Ti3Fe4Ga [P4/mmm], +4.5% biaxial strain in the (001) plane
functional: TM
volume: 13.1 Å³/atom

cubic IrAl2 [Fm-3m, cubic], uniaxially strained by +1% along [111]
functional: SCAN
volume: 16.5 Å³/atom

hexagonal TiSe2 [P6_3mc, hexagonal], at a pressure of 3 GPa
functional: rev-vdW-DF2
volume: 20.4 Å³/atom
measured: TiSe2 (P-3m1) at ambient pressure: volume 21.80 Å³/atom (diffraction)

Al5GaSb5As [P1]
functional: r2SCAN+D4+SOC
volume: 27.9 Å³/atom

monoclinic C3H3IN2O3 [P2_1/m, monoclinic], at a pressure of 4.5 GPa
functional: HSE06+D3(BJ)
volume: 10.4 Å³/atom

delta-MoN [P6_3mc, hexagonal]
functional: PET-MAD-S 1.6 (machine-learned potential)
volume: 10.1 Å³/atom
measured: volume 10.01 Å³/atom (diffraction)

triclinic HgZn2Cd2STe4 [P1, triclinic], P1 site ordering, fraction of unlike pairs = 67%
functional: Stillinger-Weber (force field)
volume: 29.5 Å³/atom

TaW3 [Immm], -3% biaxial strain in the (100) plane
functional: EAM (force field)
volume: 15.8 Å³/atom

Sc2FeIn [P4/mmm]
functional: r2SCAN
volume: 18.6 Å³/atom

trigonal NbVI6 [P-31m, trigonal]
functional: rev-vdW-DF2
volume: 34.7 Å³/atom

CrGeAl2 [I4/mmm]
functional: PBEsol
volume: 14.3 Å³/atom

monoclinic Ti2TeSe6 [C2/m, monoclinic]
functional: r2SCAN+rVV10
volume: 24.7 Å³/atom

orthorhombic MnFe8Ni3 [Pmmm, orthorhombic], at a pressure of 10 GPa
functional: SevenNet-l3i5 (machine-learned potential)
volume: 10.9 Å³/atom

orthorhombic TiTaRe3 [Fmm2, orthorhombic], at a pressure of 5 GPa
functional: PET-OMat-S (machine-learned potential)
volume: 15.4 Å³/atom

tetragonal Pd6NiBi [P4/mmm, tetragonal], uniaxially strained by +1% along [001]
functional: PBEsol
volume: 15.2 Å³/atom

tetragonal FeCu2Al4 [I4/mmm, tetragonal]
functional: MACE-MPA-0 (machine-learned potential)
volume: 13.9 Å³/atom

trigonal MgGeZnSe3 [P3m1, trigonal], at a pressure of 1 GPa
functional: SevenNet-0 (machine-learned potential)
volume: 21.0 Å³/atom

tetragonal BaSr4Y4 [I4/mmm, tetragonal]
functional: vdW-DF3-opt2
volume: 40.1 Å³/atom

3R-Lu2CCl2, uniaxially strained by +2% along [1-100]
functional: rev-vdW-DF2
volume: 20.3 Å³/atom

monoclinic HfNbCrN3 [C2/m, monoclinic]
functional: r2SCAN
remark: not the ground state
volume: 10.6 Å³/atom

orthorhombic Cr3Co [Cmcm, orthorhombic]
functional: PBEsol
remark: doubtful
volume: 11.1 Å³/atom

Co2Pd3Fe [Pmm2], -1% uniaxial strain along [001]
functional: AM05
volume: 12.8 Å³/atom

rhombohedral AlB4NP4 [R3m, rhombohedral]
functional: PBEsol
volume: 11.6 Å³/atom

triclinic CaGa2SSe3 [P1, triclinic]
functional: HSE06
volume: 26.4 Å³/atom

rhombohedral TiZrCN [R3m, rhombohedral]
functional: PET-OMAD-S (machine-learned potential)
volume: 10.9 Å³/atom

AlB2-type PuB2, uniaxially strained by +3% along [0001]
functional: PET-OMat-S (machine-learned potential)
remark: not the ground state
volume: 11.5 Å³/atom
measured: unstrained PuB2 (P6/mmm): volume 11.57 Å³/atom (diffraction)

tetragonal AuAlS2 [P4_2/m, tetragonal]
functional: HSE06
volume: 29.5 Å³/atom

tetragonal LaPtPO [P4/nmm, tetragonal]
functional: AM05
volume: 17.6 Å³/atom

monoclinic Hf2SnSe6 [C2/m, monoclinic]
functional: r2SCAN+rVV10
volume: 26.3 Å³/atom

orthorhombic Hf3MoCo2Ge3 [Amm2, orthorhombic]
functional: SevenNet-0 (machine-learned potential)
volume: 16.0 Å³/atom

Y3As2Bi [P-3m1], P-3m1 order with 17% unlike pairs
functional: MACE-MPA-0 (machine-learned potential)
volume: 27.0 Å³/atom

orthorhombic YSc3Sb3Te [Amm2, orthorhombic]
functional: PET-OMat-S (machine-learned potential)
volume: 26.6 Å³/atom